Calculated properties

La8Ag2Sn (C2/m) by r²SCAN => electric field gradient Vzz at Ag 4.72 ×10²¹ V/m², silver electric field gradient (EFG) asymmetry parameter 0.78, electric field gradient Vzz at Sn -6.91 ×10²¹ V/m², tin electric field gradient (EFG) asymmetry parameter 0.08
tetragonal Nb₅PdAu₄ (P4/mmm, no. 123) by r²SCAN => electric field gradient Vzz at Pd -2.63 ×10²¹ V/m², palladium electric field gradient (EFG) asymmetry parameter 0.00, unsigned quadrupole coupling constant (QCC) of Pd 42.0 MHz, highest NQR transition frequency for Pd 12.6 MHz
rhombohedral CsAtO₃ (R3m, no. 160) by r²SCAN => electric field gradient Vzz at Cs 0.84 ×10²¹ V/m², cesium electric field gradient (EFG) asymmetry parameter 0.00, unsigned quadrupole coupling constant (QCC) of Cs 0.069 MHz, highest NQR transition frequency for Cs 0.015 MHz, electric field gradient Vzz at At -73.0 ×10²¹ V/m², astatine electric field gradient (EFG) asymmetry parameter 0.00
rhombohedral KTaBr₃Cl₃ (R3m, no. 160) by r2SCAN+rVV10 => electric field gradient Vzz at K -0.44 ×10²¹ V/m², potassium electric field gradient (EFG) asymmetry parameter 0.00, unsigned quadrupole coupling constant (QCC) of K 0.639 MHz, highest NQR transition frequency for K 0.320 MHz, electric field gradient Vzz at Ta 0.37 ×10²¹ V/m², tantalum electric field gradient (EFG) asymmetry parameter 0.00
rhombohedral ZrPd₄Zn₃ (R-3m, no. 166) by r²SCAN => electric field gradient Vzz at Zr 0.15 ×10²¹ V/m², zirconium electric field gradient (EFG) asymmetry parameter 0.00, unsigned quadrupole coupling constant (QCC) of Zr 0.630 MHz, highest NQR transition frequency for Zr 0.189 MHz
orthorhombic BaCu₂GeS₄ (I222, no. 23) by r²SCAN => electric field gradient Vzz at Ba 6.08 ×10²¹ V/m², barium electric field gradient (EFG) asymmetry parameter 0.42, unsigned quadrupole coupling constant (QCC) of Ba 34.7 MHz, highest NQR transition frequency for Ba 17.8 MHz, electric field gradient Vzz at Cu -9.80 ×10²¹ V/m², copper electric field gradient (EFG) asymmetry parameter 0.06
Mn2CuSnGe (Pmma) by r²SCAN => electric field gradient Vzz at Ge 19.8 ×10²¹ V/m², germanium electric field gradient (EFG) asymmetry parameter 0.46, unsigned quadrupole coupling constant (QCC) of Ge 93.9 MHz, highest NQR transition frequency for Ge 15.4 MHz
rhombohedral Te (R-3m, no. 166) by r2SCAN+rVV10 => electric field gradient Vzz at Te -3.14 ×10²¹ V/m², tellurium electric field gradient (EFG) asymmetry parameter 0.00 [observed: Te (P3121): field gradient asymmetry = 0.64 (for Te, at 4.2 K, by Mössbauer spectroscopy, on a single crystal)]
orthorhombic BaCdS₂ (Pnma, no. 62) by r2SCAN+rVV10 => electric field gradient Vzz at Ba 4.14 ×10²¹ V/m², barium electric field gradient (EFG) asymmetry parameter 0.52, unsigned quadrupole coupling constant (QCC) of Ba 23.6 MHz, highest NQR transition frequency for Ba 12.3 MHz, electric field gradient Vzz at Cd 12.0 ×10²¹ V/m², cadmium electric field gradient (EFG) asymmetry parameter 0.48
hexagonal Mg₂V₃O₈ (P6₃mc, no. 186) by r2SCAN+U => electric field gradient Vzz at V 7.36 ×10²¹ V/m², vanadium electric field gradient (EFG) asymmetry parameter 0.89, unsigned quadrupole coupling constant (QCC) of V 9.25 MHz, highest NQR transition frequency for V 1.82 MHz
monoclinic Rb₃AuClF (P2₁/m, no. 11) by r2SCAN+rVV10 => electric field gradient Vzz at Cl 0.32 ×10²¹ V/m², chlorine electric field gradient (EFG) asymmetry parameter 0.17, unsigned quadrupole coupling constant (QCC) of Cl 0.638 MHz, highest NQR transition frequency for Cl 0.321 MHz, electric field gradient Vzz at F 0.38 ×10²¹ V/m², fluorine electric field gradient (EFG) asymmetry parameter 0.87
Ra3SrZn2W2O12 (R3m) by r²SCAN => electric field gradient Vzz at Sr -1.43 ×10²¹ V/m², strontium electric field gradient (EFG) asymmetry parameter 0.00, unsigned quadrupole coupling constant (QCC) of Sr 10.5 MHz, highest NQR transition frequency for Sr 1.76 MHz
tetragonal CaZr₂Pd₉ (P4/mmm, no. 123) by r²SCAN => electric field gradient Vzz at Ca 0.38 ×10²¹ V/m², calcium electric field gradient (EFG) asymmetry parameter 0.00, unsigned quadrupole coupling constant (QCC) of Ca 0.378 MHz, highest NQR transition frequency for Ca 0.081 MHz
orthorhombic CaFe₂O₂(PO₄)₂ (Fddd, no. 70) by r2SCAN+U => electric field gradient Vzz at Ca 2.80 ×10²¹ V/m², calcium electric field gradient (EFG) asymmetry parameter 0.84, unsigned quadrupole coupling constant (QCC) of Ca 2.77 MHz, highest NQR transition frequency for Ca 0.548 MHz, electric field gradient Vzz at Fe -4.99 ×10²¹ V/m², iron electric field gradient (EFG) asymmetry parameter 0.76
tetragonal ordered YPd₂Ga₀.₅Al₁.₅ (P-4m2, no. 115) by r²SCAN => electric field gradient Vzz at Y 3.22 ×10²¹ V/m², yttrium electric field gradient (EFG) asymmetry parameter 0.30, electric field gradient Vzz at Ga -1.11 ×10²¹ V/m², gallium electric field gradient (EFG) asymmetry parameter 0.00, unsigned quadrupole coupling constant (QCC) of Ga 4.61 MHz, highest NQR transition frequency for Ga 2.30 MHz
monoclinic Li₂MnHf₂Se₆ (C2/m, no. 12) by r²SCAN => electric field gradient Vzz at Li 0.016 ×10²¹ V/m², lithium electric field gradient (EFG) asymmetry parameter 0.28, unsigned quadrupole coupling constant (QCC) of Li 0.016 MHz, highest NQR transition frequency for Li 0.008 MHz, electric field gradient Vzz at Mn -1.87 ×10²¹ V/m², manganese electric field gradient (EFG) asymmetry parameter 0.19